Computed values

Crystal  Symmetry  Case  Theory  Cell volume per atom [Å³ per atom]  measured
NiAs-type AlAs  P63/mmc  +1% uniaxial strain along [0001]  PET-OMat-S (machine-learned potential)  18.8  unstrained AlAs (F-43m): volume = 22.67 Å³/atom (diffraction)
HfZr2N4  Cm, monoclinic  -  PBEsol  13.2  -
HgMg3Se3Te  P3m1, trigonal  -1.2% equibiaxial strain in (11-20)  r2SCAN  28.3  -
Sc2InAlN4  Pm  -  PET-OMAD-S (machine-learned potential)  13.4  -
RbTaSCl4  C2, monoclinic  -  r2SCAN+D3(BJ)  27.4  -
Y6C2NO3  C2/m  -  PBEsol  14.5  -
InGa4Sb5  R3m, rhombohedral  -  vdW-DF2  34.5  -
CsC2O2  C2/m  -  OFR2  18.1  -